Computed values

r2SCAN predicts that ScHfGa₆ (P4/mmm) has a calculated E_gap of 0.0 eV.
PBEsol+DMFT predicts that Sc₃TiAu₄ (P4/mmm) (at the lattice parameters of Sc₃TiIr₄) has a calculated E_gap of 0.0 eV.
HSE06 gives SrAl₂GaGe (Imm2) a calculated E_gap of 0.0 eV.
In experiments on unstrained TiS3 (P21/m), the band gap is 1.3 eV. HSE06+D3(BJ) gives titanium trisulphide (TiS₃) (Cmcm) (+1.5% (010) biaxial strain, out-of-plane dimension fixed) a calculated E_gap of 1.0 eV.
rev-vdW-DF2 gives AlGaSb2O8 (P2) (+1% biaxial strain in the (001) plane) a calculated E_gap of 1.7 eV.
PBEsol+DMFT predicts that VSe2 (Pnma) has a calculated E_gap of 0.0 eV.
GW (G0W0 from PBEsol) predicts that RbCsSc2Se4 (P-6m2) has a calculated E_gap of 2.7 eV.
Experimentally, BeTe (F-43m) has a band gap of 2.8 eV. DD-r2SCANH predicts that beryllium telluride (BeTe) (F4̄3m) has a calculated E_gap of 3.0 eV.
HSE06 predicts that Sr₂MoO₅ (C2) (pressurized to 6 GPa) has a calculated E_gap of 4.6 eV.
PBEsol gives Pd7Zn (I4/mmm) a calculated E_gap of 0.0 eV.
HSE06 predicts that BaPb₂Br₅Cl (Cm) has a calculated E_gap of 4.2 eV.
HSE06 predicts that SnGeSi₄ (I4̄m2) (applied [110]–[001] shear of +3.6%) has a calculated E_gap of 0.8 eV.
HSE06 gives CdZn₄S₄Te (R3m) a calculated E_gap of 1.0 eV.
HSE06 predicts that NaLiH₄O₂BrI (Pm) has a calculated E_gap of 4.9 eV.
DD-PBE0 predicts that In₄AlPAs₄ (Imm2) (pressurized to 1.5 GPa) has a calculated E_gap of 0.8 eV.
PBEsol gives In2GaBSb2As2 (Pmm2) (on the lattice of In2GaBSb2P2) a calculated E_gap of 0.0 eV.
SOGGA predicts that MgMoRh₂ (Cmmm) has a calculated E_gap of 0.0 eV.
EV93 gives ScAuGe (F-43m) (-0.8% uniaxial strain along [111]) a calculated E_gap of 0.3 eV.
MS0 gives InAl₃P₂SbAs (Amm2) a calculated E_gap of 0.4 eV.
r2SCAN gives NaSrSeCl (R3m) a calculated E_gap of 3.3 eV.
HSE06 predicts that AcSeBr (P4/nmm) has a calculated E_gap of 3.5 eV.
mBJ predicts that Sn₄SSe₂Te (Pmm2) has a calculated E_gap of 0.0 eV.
HSE06+D3 predicts that Ir4SeS3F4 (R3m) has a calculated E_gap of 2.5 eV.
DD-PBE0 gives Ba2CdH6 (P-3m1) (on the lattice of Ba2MgH6) a calculated E_gap of 2.6 eV.
DD-r2SCANH predicts that AlGaTeSe₂ (Cm) has a calculated E_gap of 1.0 eV.
DD-r2SCANH gives Sc₄Te₃SeS₃ (C2) a calculated E_gap of 1.7 eV.
In experiments on unstrained RuAs2 (Pnnm), the band gap is 0.69 eV (powder, temperature-dependent resistivity). LDA predicts that marcasite-type RuAs2 (Pnnm) (+1% uniaxial strain along [001]) has a calculated E_gap of 0.4 eV.
WC predicts that SrCuSn (P4/nmm) has a calculated E_gap of 0.0 eV.
GW (G0W0 from r2SCAN) gives Ba3Mg2Cu2Bi4 (P-3m1) a calculated E_gap of 0.3 eV.
r2SCAN predicts that CaSc₂Ru (P4/mmm) has a calculated E_gap of 0.0 eV.
GW (G0W0 from r2SCAN) gives BaAsO₃ (Fm3̄m) a calculated E_gap of 1.4 eV.
HLE17 gives Ca₂CdI₂Br₄ (C2/m) a calculated E_gap of 3.5 eV.